compound & space group & system & functional & theoretical lowest direct band-gap energy E_dir [eV] & experiment \\
\hline
zinc blende AlAs & F-43m & ε_biax = +1% in the (111) plane & GW (G₀W₀@PBE) & 2.514 & unstrained AlAs (zincblende, F-43m): smallest direct gap = 3.03 eV (300 K, excitonic gap, high impurity content, photoluminescence) \\
SnGeSi4N8 & Pm & ε_biax = +3% in the (001) plane & HSE06@PBE & 4.028 & - \\
cubic Na3PS4 & - & [111] axis strained uniaxially by +1.5% & optB88-vdW & 2.042 & unstrained Na3PS4 (P-421c): band gap = 4.05 eV (powder, UV-vis diffuse reflectance) \\
AlN & Fm-3m & +1% biaxial strain in the (111) plane & GW (G₀W₀@PBE) & 6.764 & AlN (F-43m): smallest direct gap = 5.93 eV (film, spectroscopic ellipsometry) \\